Calculations on TaCl [P6$_{3}$/m, #176] with r2SCAN+rVV10 yield a volume of 22.9 Å³/atom.

With r2SCAN meta-GGA, we obtain for ScCrO$_{4}$H$_{2}$ [Fdd2, #43] a volume of 8.5 Å³/atom.

With DFT (PBE), we obtain for NdRhAl4Si2 [P4/mmm] a volume of 18.1 Å³/atom.

Calculations on Cu2MnFeS4 [P-421m] with r2SCAN meta-GGA yield a volume of 18.6 Å³/atom.

Calculations on UTiO5 [C2/c] with r2SCAN meta-GGA yield a volume of 13.0 Å³/atom.

With HSE06+D3, we obtain for Fe(OH)Cl$_{2}$·H$_{2}$O [P1, #1] a volume of 13.4 Å³/atom.

With DFT (PBE), we obtain for PaB$_{4}$ [P4/mbm, #127] a volume of 10.1 Å³/atom.

With r2SCAN meta-GGA, we obtain for Cu$_{3}$Cs$_{3}$Se$_{4}$ [Immm, #71] a volume of 29.7 Å³/atom.

With HSE06 hybrid DFT, we obtain for Ruddlesden-Popper PbBa$_{2}$O$_{4}$ [I4/mmm, #139] a volume of 17.6 Å³/atom. Experiment gives it a volume of 17.53 Å³/atom (diffraction).

With r2SCAN meta-GGA, we obtain for SrLuAlO4 [I4mm] a volume of 11.6 Å³/atom.

Calculations on VCrSr$_{2}$N$_{5}$ [Cc, #9] with r2SCAN meta-GGA yield a volume of 14.8 Å³/atom.

With HSE06+D3, we obtain for MgBi$_{2}$S$_{4}$ [R-3m, #166] a volume of 22.6 Å³/atom.

Calculations on La$_{2}$CaTe$_{4}$ [R-3m, #166] with DFT (PBE) yield a volume of 39.7 Å³/atom.

Calculations on NaOH·3H$_{2}$O [Cm, #8] with r2SCAN+rVV10 yield a volume of 8.1 Å³/atom.

With r2SCAN+U+rVV10, we obtain for VCsO$_{2}$ [I-42d, #122] a volume of 18.4 Å³/atom.

With r2SCAN meta-GGA, we obtain for AlBe$_{2}$F$_{7}$ [C2/m, #12] a volume of 13.8 Å³/atom.

With r2SCAN+rVV10, we obtain for Cs2AgNbSe4 [Fddd] a volume of 50.0 Å³/atom.

With r2SCAN meta-GGA, we obtain for ordered Cs$_{0.5}$Li$_{0.5}$Co$_{2}$As$_{2}$ [P4/mmm, #123] a volume of 18.1 Å³/atom.

Calculations on Ba$_{2}$SiO$_{4}$ [I-42m, #121] with HSE06 hybrid DFT yield a volume of 21.9 Å³/atom. Experiment gives Ba2SiO4 (Pnma) a volume of 15.84 Å³/atom (diffraction).

With r2SCAN+rVV10, we obtain for rock-salt PbSe [Fm-3m, #225] a volume of 29.0 Å³/atom. Measurements on it find a volume of 28.67 Å³/atom (298 K, diffraction).

Calculations on Na3BS3 [R32] with DFT (PBE) yield a volume of 22.3 Å³/atom. Experimentally, Na3BS3 (C2/c) has a volume of 20.90 Å³/atom (diffraction).

With r2SCAN meta-GGA, we obtain for Al$_{5}$NiY$_{3}$ [P-62m, #189] a volume of 20.0 Å³/atom.

Calculations on PtK$_{2}$Se$_{2}$ [Immm, #71] with vdW-DF-cx yield a volume of 26.6 Å³/atom.

Calculations on Cu$_{3}$Cs$_{2}$Se$_{3}$ [P4/nmm, #129] with r2SCAN meta-GGA yield a volume of 25.5 Å³/atom.